Calculated properties

r²SCAN gives a (10-1) slab of NaMnZnIn14As16 (space group No. 5) a γ_surf of 0.5 J/m^2.
r2SCAN+rVV10 gives K2MoTeF12 (space group No. 1) a formation enthalpy of -2.7 eV atom⁻¹.
an estimate of Ce³⁺'s light (PBEsol ΔSCF and a learned potential's force constants, scaled to measurement) predicts that Sr4CaMgAl4N8 (space group C2) has a predicted energy of the 5d–4f luminescence of Ce³⁺ of 1.79 eV.
r²SCAN predicts that a (0001) slab of Nb2CBi (space group No. 164) (remark: on (0001), next to Bi) has a dissociative adsorption barrier of gas-phase H2O (r2SCAN) of 2.89 eV, a r²SCAN barrier height ΔE‡ for dissociating adsorbed H2O of 3.00 eV, an ETS for H2O dissociation in r2SCAN of 2.89 eV and a r2SCAN dissociative adsorption energy of H2O (adjacent fragments) of 1.87 eV.
r2SCAN+rVV10 predicts that Tm6C3Te2 (space group No. 12) has a D_calc of 8.98 g/cm³, an energy relative to the most stable decomposition products of 5 meV/atom and a N(EF) of 0.30 per eV per atom.
r²SCAN gives a (100) slab of ZrGe (space group No. 225) a work function of 4.4 eV.
r²SCAN predicts that a neutral In vacancy in Ba5In3HfTa3O18 (space group P21/m) has a vacancy-induced Δμ_tot of 1 μ_B.
r2SCAN+rVV10 predicts that (NH4)2C2O4·H2O (space group P21212) has a bulk modulus B of 31 GPa.
r²SCAN gives Ni3In2S2 shandite a total magnetic moment per atom of 0.0 μB/atom.
r²SCAN predicts that TaMo2Te4 (space group No. 2) has a shear modulus of elasticity of 20 GPa and a Young's modulus of elasticity of 50 GPa.
r²SCAN predicts that Na3Li8Ti19WB48 (space group No. 191) has a V/N of 10 Å³/atom.
r²SCAN predicts that a (0001) slab of Zr8Al4C7S5 (space group No. 156) has a γ_surf of 0.0 J/m^2.
r²SCAN predicts that SrPtSiO5 (space group No. 15) has a computed energy gap of 0.7 eV.
HSE06+D3 gives BaSrCuMgO2SeF (space group No. 129) a computed smallest direct gap of 3.01 eV and a D_calc of 5.83 g/cm³.
r²SCAN predicts that a (011) slab of MoNi20Zn2B6 (space group No. 44) has an Ead (intact H2O, r2SCAN) of -0.63 eV.
r2SCAN+U gives MgFe5O9 (space group No. 2) a V/N of 10 Å³/atom.
r²SCAN gives the (100) surface of La2Ti3O7Se2 (space group Cmc21) a γ_surf of 0.2 J/m^2.
r2SCAN+U predicts that MgMnO2 (space group No. 141) has a bulk modulus B of 163 GPa.
r²SCAN predicts that HgBe2Te3 (space group No. 119) has a bulk modulus B of 52 GPa.
r²SCAN gives Mg2RuBr6 (space group No. 162) a computed energy gap of 2.0 eV.
B3LYP gives Ba13LaAcSn13O42 (space group No. 1) a D_calc of 6.94 g/cm³ and an energy relative to the most stable decomposition products of 29 meV/atom.
r2SCAN+D4 predicts that CuScI4 (space group No. 12) has a computed energy gap of 1.2 eV.
r2SCAN+rVV10 gives HoSbO4 (space group P-1) (remark: 4f moments left out) a total magnetic moment per atom of 0.0 μB/atom.
r²SCAN predicts that La3Ta2N6 (space group I4/mmm) has a total magnetic moment per atom of 0.0 μB/atom.